Formula  Space group  Method  Remark  net magnetic moment μ [μB per atom]  experiment
ScHf3N4  Pm-3m, no. 221  r²SCAN  -  0.0  -
TbGaSn2O7  P21/c, no. 14  r2SCAN+rVV10  4f moments left out  0.0  -
HoRh6GeSi3  P-6m2, no. 187  r²SCAN  4f moments left out  0.0  -
YBi15O24  Pm, no. 6  r2SCAN+rVV10  -  0.0  -
Cu16In7Al8SbSe16S16  P1  r2SCANh  -  0.0  -
ScGeTe3  P-31m  r2SCAN+rVV10  -  0.0  -
Ca2SnSe4  Pnma, no. 62  r²SCAN  -  0.0  -
Fe2NiGa  F-43m  r²SCAN  -  1.3  saturation moment per atom 1.222 μB (inverse Heusler, Hg2CuTi type, SQUID magnetometry)
BiIn3Te4  I4/mmm, no. 139  r2SCAN+rVV10  -  0.0  -
NiCrTe2  P21/c, no. 14  r2SCAN+rVV10  -  0.0  -
K3Si(NO3)F6  P63/mmc, no. 194  r2SCAN+rVV10  -  0.0  -
CuHg3Se4  I-42m, no. 121  r2SCAN+rVV10  -  0.0  -